DFT results

At the DFT-PBEsol level, VPtTe₄ [P2/m, no. 10] (under 6 GPa pressure) shows a density of states within about 0.2 eV of the Fermi energy of 0.559 states/eV per atom, a spin polarisation of the electronic states near the Fermi level of 40.13 % and a maximum local spin moment of 1.496 μ_B.
At the DFT-PBE level, a sheet of BiSbSe3 shows a computed smallest valence-to-conduction band gap at the same k-point of 1.075 eV.
At the WC level, Hf₃NbO₈ [Amm2, no. 38] (+2.25% (001) biaxial strain) (remark: doubtful) shows a density of states within about 0.4 eV of the Fermi energy of 0.305 states/eV per atom.
At the DFT-PBE level, a free-standing 2D crystal of ordered Sn₀.₅Ge₀.₅O₂ shows an E_vac − E_VBM of 8.4 eV.
At the PET-OMat-S (machine-learned potential) level, ordered Mg₀.₈₇₅Zn₀.₁₂₅O [P2/m, no. 10] (strained +3.6% in shear between [100] and [010]) shows a strain energy of 4.471 meV/atom and a shearing stress of 4.132 GPa.
At the PBE+D3(BJ) level, NbW₃Se₈ [Imm2, no. 44] shows a distance from W to its farthest first-shell neighbor of 2.546 Å.
At the TPSS level, ordered NiGe₀.₂₅Si₀.₇₅ [R3, no. 146] (+2.4% (0001) biaxial strain) shows a computed E_gap of 0.0 eV.
At the r2SCAN+SOC level, L12 PdCu₃ [Pm3̄m, no. 221] (-1% (111) biaxial strain) shows a density of states within about 0.2 eV of the Fermi energy of 0.346 states/eV per atom, a mean Fermi velocity ⟨v_F⟩ of 6.838 10⁵ m/s, a strain energy of 2.484 meV/atom and an average in-plane normal stress (+ tensile, − compressive) of -3.187 GPa.
According to DFT-PBE, MnCoSn₂O₆ [R3, no. 146] (-3% (0001) biaxial strain) (remark: not the ground state) has a V/N of 12 A^3/atom.
At the DFT (r2SCAN) level, NbWGeSi3 [Cm] shows a V/N of 14 A^3/atom.
According to GFN1-xTB (tight binding), BAl₃As₄ [Amm2, no. 38] ((100) in-plane biaxial strain of +3%, no out-of-plane cell relaxation) has a strain energy of 19.43 meV/atom and an average in-plane normal stress (+ tensile, − compressive) of 4.904 GPa.
According to SCAN, La₂PtO₄ [I4/mmm, no. 139] (remark: doubtful) has a density of states within about 0.2 eV of the Fermi energy of 0.160 states/eV per atom.
According to DFT-PBEsol, ordered W₀.₅Mo₀.₅ [R3̄m, no. 166] (under 3 GPa pressure) has a density of states within about 0.2 eV of the Fermi energy of 0.752 states/eV per atom and a mean Fermi velocity ⟨v_F⟩ of 6.904 10⁵ m/s.
At the MACE-MPA-0+D3(BJ) (machine-learned potential) level, ScGa₃O₆ [R3, no. 146] shows a shear modulus (VRH average) of 77.95 GPa, a Hill-averaged Young's modulus of 205.7 GPa, a single-crystal elastic constant C11 of 330.1 GPa, a single-crystal elastic constant C12 of 163.5 GPa, a single-crystal elastic constant C13 of 117.3 GPa and a single-crystal elastic constant C33 of 270.8 GPa.
At the PBE+D3(BJ) level, ordered W₀.₇₅Mo₀.₂₅S₂ [P6̄m2, no. 187] shows a wavenumber of the lowest-lying optical phonon at the Brillouin zone centre (negative if imaginary) of 20.45 1/cm and an average ε_∞ of 11.92.
At the PBE+D3(BJ)+SOC level, a free-standing 2D crystal of Sb₂SeTe₂ (uniaxially strained by +1% along a shortest lattice vector, transverse dimensions unchanged) (remark: doubtful) shows a CBM depth below vacuum of 4.9 eV.
According to DFT (LDA), NiAs-type TiS (uniaxial [0001] strain of -1.6%) has a density of states within about 0.2 eV of the Fermi energy of 0.621 states/eV per atom.
Measurements on unstrained FeSb2S4 (Pnma) find a volume of 21.77 Å³/atom (diffraction). According to DFT-PBEsol, berthierite (FeSb₂S₄) (+2.4% (001) biaxial strain) has a V/N of 19 A^3/atom.
In experiments on RuSi (P213), the band gap is 0.31 eV (activated resistivity). According to PBEsol0, FeSi-type RuSi [P213] has a computed smallest valence-to-conduction band gap at the same k-point of 1.477 eV.
At the DFT (r2SCAN) level, Zr2TaMoC4 [C2/m] (+1.5% biaxial strain in the (100) plane) shows a V/N of 12 A^3/atom.
At the DFT-PBEsol level, ordered Pt₃In₀.₅Al₀.₅ [P4/mmm, no. 123] (under 1.5 GPa pressure) shows a unit-cell parameter a of 3.925 Å, a c lattice constant of 7.858 Å, a ρ of 18.00 g cm⁻³, a mean nearest-neighbour distance of 2.729 Å and a mean bond length between the In site and its 12 nearest neighbours of 2.820 Å.
At the DFT (r2SCAN) level, Pd₃Au₃Sn₂ [Pmm2, no. 25] shows a unit-cell parameter a of 4.695 Å, a unit-cell parameter b of 5.958 Å, a c lattice constant of 4.980 Å, a ρ of 13.68 g cm⁻³, a mean nearest-neighbour distance of 2.836 Å and a shortest Pd–neighbor distance in the first coordination shell of 2.832 Å.
According to SevenNet-0 (machine-learned potential), ordered W₀.₇₅Mo₀.₂₅O₃ [P4, no. 75] has a V/N of 14 A^3/atom.
Measurements on Si3N4 (amorphous) at ambient pressure find a band gap of 5.0 eV (stoichiometric). At the TPSS level, willemite-II Si₃N₄ (under 12 GPa pressure) shows a computed E_gap of 4.2 eV.